Computed values

formula	symmetry	case	lab value	method	remark	result
lutetium niobate	P2/c, #13	biaxially strained by +0.75% in the (001) plane	-	MACE-MPA-0+D3(BJ) (machine-learned potential)	-	volume 11.9 A^3/atom
ZnMn2CdTe4	R3m, #160	uniaxially strained by +0.8% along [11-20]	-	SevenNet-l3i5 (machine-learned potential)	-	volume 32.5 A^3/atom
double perovskite MoMnBa2O6	-	-	ordered moment 4.04 μB (cubic rock-salt-ordered double perovskite, powder, for Mn, neutron diffraction)	DFT (r2SCAN)	-	highest spin moment of any atom 4.456 μ_B
EuGe2-type barium disilicide	-	-	volume 25.20 Å³/atom (diffraction)	DFT (PBE)	-	volume 25.7 A^3/atom
HfTi3Si4	Pmn21	-1% biaxial strain in the (001) plane	-	DFT (LDA)	-	distance from silicon to the furthest atom in its first coordination sphere 2.866 Å; ε_⊥ (normal to the (001) plane) 0.538 %
Sb4Ga2Se6Te3	-	sheet	-	DFT (PBE)	doubtful	IP 4.77 eV
spinel CdY2Se4	-	-	-	DFT (PBEsol)	-	directionally averaged hole effective mass (harmonic mean) 0.316 m0
Ga3In2Sb5	Imm2, #44	uniaxially strained by -2.4% along [100]	-	optB88-vdW	-	σ_uniaxial (tensile > 0) -1.545 GPa
InSc3N4	Cmmm, #65	uniaxially strained by -1% along [001]	-	revPBE	-	directionally averaged hole effective mass (harmonic mean) 0.386 m0
cubic TaBiBa2O6	Fm-3m, #225	-	TaBiBa2O6 (R-3): band gap 3.2 eV (film, 40 nm, optical absorption)	HSE06@PBE	-	calculated bandgap 3.87 eV
AlCo2Ti	P4/mmm, #123	-	-	MACE-MPA-0 (machine-learned potential)	without LO-TO splitting	maximum zone-center phonon frequency (no LO-TO splitting) 367 cm^-1
Zn4HgS3Se2	Cm, #8	biaxially strained by -2% in the (0001) plane	-	PET-MAD-S 1.6 (machine-learned potential)	-	volume 21.4 A^3/atom